Computed values

rhombohedral Ga₃InAsSb₃ (No. 160)
functional: HSE06
cell volume per atom: 28.9 A^3/atom

w-BN (P63mc), +0.5% biaxial strain in the (11-20) plane
functional: PBEsol
cell volume per atom: 5.9 A^3/atom
experimental value: unstrained BN (F-43m): volume 5.91 Å³/atom (diffraction)